First-principles data

| Formula | Symmetry | Case | experiment | Theory | Remark | Result |
|---|---|---|---|---|---|---|
| NiCo5Ge4 | Pm | - | - | BEEF-vdW | doubtful: it includes the strain energy of another functional's geometry | E_f -0.1 eV atom⁻¹ |
| C12H12S4 | P21/c | pressure: 4 GPa | - | DD-RSH-CAM | - | calculated minimum direct band gap 2.627 eV |
| ilmenite nickel titanate | R-3 | under uniaxial strain of +2% in the [0001] direction | - | rigid-ion Morse (force field) | - | strain energy per atom 3.243 meV atom⁻¹; axial stress under uniaxial loading (tensile positive) 4.978 GPa |
| Cu3Ni4LuO12 | Im-3 | - | - | r²SCAN | - | volume 9 Å3/atom |
| PbTi3O | Pm-3m | - | - | HSE06 | doubtful: it includes the strain energy of another functional's geometry | E_f -1.1 eV atom⁻¹ |
| Rh2CoFe5 | P42/mmc | - | - | PBEsol | - | mean density of states in a window of roughly ±0.4 eV centred on EF 0.810 states/eV per atom; spin polarization near EF -42.15 %; GH 98.38 GPa; E_VRH 256.4 GPa; maximum zone-centre phonon frequency ω_max of the modelled cell 308.2 1/cm; largest local spin magnetic moment μ_spin 2.936 μ_B |
| Gd3S2F4 | I4/mmm | +3% strain along the [001] axis, no transverse cell relaxation | - | HSE06 | - | magnetization M 2.3 μ_B/atom |
| NaCl3 (sodium trichloride) | R-3m | - | - | r²SCAN | - | volume 29 Å3/atom |
| PdY8 | P-62m | - | - | AM05 | - | mean density of states in a window of roughly ±0.2 eV centred on EF 1.363 states/eV per atom |
| PuOI | P4/nmm | - | volume = 24.97 Å³/atom (diffraction) | rVV10 | - | volume 25 Å3/atom |
| PbSrHf2O6 | P4/mmm | at 6 GPa | - | PBEsol | - | volume 13 Å3/atom |
| MoCo2Ni | I-4m2 | - | - | PBEsol+DMFT | - | largest local d moment surviving at long times in the paramagnet 0.463 μ_B; maximum equal-time d-shell moment 1.780 μ_B; quasiparticle mass enhancement 1.664 |
| Al2CF2 | R-3m | - | - | SevenNet-l3i5+D3(BJ) (machine-learned potential) | doubtful: it relaxed to a cell whose proportions differ from the given one's by over 8% | volume 10 Å3/atom |
| CuBaTeF | P4/nmm | - | band gap = 2.3 eV | PBE0 | - | calculated band gap 2.6 eV |
| CuPdRh6 | C2 | - | - | PET-OMAD-S (machine-learned potential) | - | volume 13 Å3/atom |
| CuBiS | P1 | - | - | PBEsol | - | volume 23 Å3/atom |
| Ni4ZnO8 | R-3m | - | - | PBEsol+DMFT | - | largest local d moment surviving at long times in the paramagnet 1.794 μ_B; maximum equal-time d-shell moment 1.857 μ_B |
| GeAsS3 | C2/m | - | - | rev-vdW-DF2 | - | calculated minimum direct band gap 1.496 eV |
| La2SnN2Se2 | I4/mmm | - | - | PBEsol | - | E_f -1.3 eV atom⁻¹ |
| SnGa2MgO6 | R3 | - | - | LDA | - | mh* (harmonic average over directions) 1.629 m_0 |
| Al4GaAsSb4 | Imm2 | - | - | PET-OMAD-S+D3(BJ) (machine-learned potential) | - | volume 27 Å3/atom |
| Au3Pt3Mn2 | Pmmm | - | - | MACE-MPA-0 (machine-learned potential) | - | GH 53.11 GPa; E_VRH 144.2 GPa; isotropic Poisson ratio (VRH) 0.358; polycrystalline longitudinal sound velocity 3.820 km s⁻¹; transverse acoustic velocity vT in polycrystalline form 1.798 km s⁻¹; Debye temperature from elastic constants 237.8 K |
| ScGa2B3N6 | P-62m | - | - | SCAN | doubtful: the result may owe much to the strain of another method's geometry | electron band mass 0.41 m_0 |
| MoNb2ZrGe4 | R-3m | - | - | PET-OMAD-S (machine-learned potential) | - | lowest optical-branch frequency at the BZ center (negative for an imaginary mode) 83.03 1/cm |